With PBEsol, we obtain for In3Ga3Sb2P4 (Cm) a lowest optical phonon at the zone centre (negative if imaginary) of 29.26 cm⁻¹. When CuInS2 (I-42d) is measured, the formation enthalpy is -221.7 kJ/mol, or -0.5744 eV/atom. Calculations on CuInS2 (Pmn21) with r²SCAN+D3(BJ)-ATM yield an energy of formation of -0.63 eV per atom. Calculations on ordered In0.6Ga0.4As (R3m) with MACE-MPA-0 (machine-learned potential) yield a volume of 27.4 Å³ per atom. With HSE06, we obtain for BaCuSn3 (I4mm) a volume of 27.1 Å³ per atom. Calculations on HfAg2 (P4/nmm) (external pressure of 2.5 GPa) with PET-OMat-S (machine-learned potential) yield a volume of 18.9 Å³ per atom. Calculations on Ni3Ag (Pm-3m) with r²SCAN yield a density of 9.716 g/cm³, a mean distance to the nearest neighbour of 2.579 Å, a lattice constant a of 3.647 Å and a mean distance from the Ag site to its 12 nearest neighbours of 2.579 Å. Calculations on ScPdPtZn (F-43m) with LDA yield a lowest optical phonon at the zone centre (negative if imaginary) of 109.3 cm⁻¹. Calculations on Zn2SnSiBiAs3 (P1) with LDA (remark: doubtful: it includes the strain energy of another functional's geometry) yield an energy of formation of -0.04 eV per atom. With MS2, we obtain for HfTi2B6 (P6/mmm) (lattice fixed to that of HfZr2B6) a density of states within about 0.2 eV of the Fermi level of 0.138 states/eV per atom. Calculations on La2InFeO6 (R-3) with PBEsol (remark: not the ground state; without LO-TO splitting) yield a top optical phonon of 632 cm⁻¹. Calculations on LuOF (Pnma) with B1WC yield a computed smallest direct gap of 6.771 eV. With LDA, we obtain for Sc2VMoGa2 (P-4m2) a density of states within about 0.2 eV of the Fermi level of 1.058 states/eV per atom. Calculations on In2Ga2N3As (P3m1) with r²SCAN+D4 yield a volume of 15.9 Å³ per atom. Calculations on ZrIr2Zn (P4/mmm) ((110) plane strained biaxially by -1.5%) with HSE12s yield a computed band gap of 0.00 eV. Experiment gives SiO2 (P3221) a volume of 12.58 Å³/atom (298 K, diffraction). With PBEsol+D3, we obtain for fluorite-type SiO2 a volume of 7.9 Å³ per atom. With r²SCAN, we obtain for Co4GaAlSn2 (Pmmm) a density of 8.855 g/cm³, a mean distance to the nearest neighbour of 2.584 Å, a lattice constant a of 3.025 Å, a lattice constant b of 4.202 Å, a lattice constant c of 8.406 Å and a mean distance from Al to its 8 nearest neighbours of 2.590 Å. Calculations on Cu5Sn (C2) with HSE06 (remark: doubtful: it includes the strain energy of another functional's geometry) yield an energy of formation of 0.00 eV per atom. With HSEsol, we obtain for SrHg3Ga (I4mm) (+0.75% uniaxial strain along [100]) a computed band gap of 0.00 eV. Calculations on fluorite-type PtSn2 (Fm-3m) with optB86b-vdW (remark: without LO-TO splitting) yield a top optical phonon of 139 cm⁻¹. Calculations on TaVMoCu (F-43m) with SCAN yield a volume of 14.7 Å³ per atom. Calculations on Hf2As2Se (P-3m1) with HSEsol (remark: doubtful: the gap is so narrow that the bands may be crossed or inverted) yield a computed smallest direct gap of 0.739 eV. With PBEsol, we obtain for In2Ga3As4Sb (R3m) a computed band gap of 0.00 eV. With PBEsol, we obtain for ordered Ti2Se0.5S0.5 (P-6m2) (lattice fixed to that of Hf4SeS) a Drude plasma energy (mean over directions) of 1.721 eV, a Drude plasma energy (in the basal plane) of 1.975 eV, a Drude plasma energy (along c) of 1.041 eV, a resistivity times mean free path, ρλ (mean over directions) of 29.06 10⁻¹⁶ Ω m², a resistivity times mean free path, ρλ (in the basal plane) of 22.14 10⁻¹⁶ Ω m² and a resistivity times mean free path, ρλ (along c) of 77.45 10⁻¹⁶ Ω m². Calculations on YZrIn (I4mm) with MACE-MPA-0 (machine-learned potential) yield a volume of 25.5 Å³ per atom. Calculations on AuAg2Sn2Sb (R-3m) with r²SCAN yield a resistivity times mean free path, ρλ (along c) of 18.97 10⁻¹⁶ Ω m². With PET-MAD-S 1.6+D3(BJ) (machine-learned potential), we obtain for RbMg4Sb3 (P4/mmm) (external pressure of 4 GPa) a lowest optical phonon at the zone centre (negative if imaginary) of 70.41 cm⁻¹. Calculations on CuScAl4O8 (R3m) with AM05 (remark: doubtful) yield a hole mass (harmonic mean over directions) of 5.307 m_e. With r²SCAN+SOC, we obtain for Ti3C2Ta (P63/mmc) a density of states within about 0.4 eV of the Fermi level of 0.582 states/eV per atom. Calculations on BiSbTe5 (Cm) (-3% uniaxial strain along [010], other dimensions held) with r²SCAN+D3(BJ) yield a mean distance to the nearest neighbour of 2.917 Å, a shortest distance from Sb to its first shell of neighbours of 2.851 Å and a longest distance from Sb to its first shell of neighbours of 3.438 Å. With WC, we obtain for CaHfIr2Al (I-4m2) an energy of formation of -0.73 eV per atom. Calculations on CuTaO3 (R-3c) with SevenNet-l3i5+D3(BJ) (machine-learned potential) yield a shear modulus (Hill average) of 53.43 GPa, a Young's modulus (Hill average) of 148.3 GPa, an elastic constant C11 of 322.5 GPa, an elastic constant C12 of 198.4 GPa, an elastic constant C13 of 176.3 GPa and an elastic constant C33 of 257.2 GPa. With PBEsol, we obtain for NaPbIrH6 (P3m1) a computed smallest direct gap of 2.310 eV.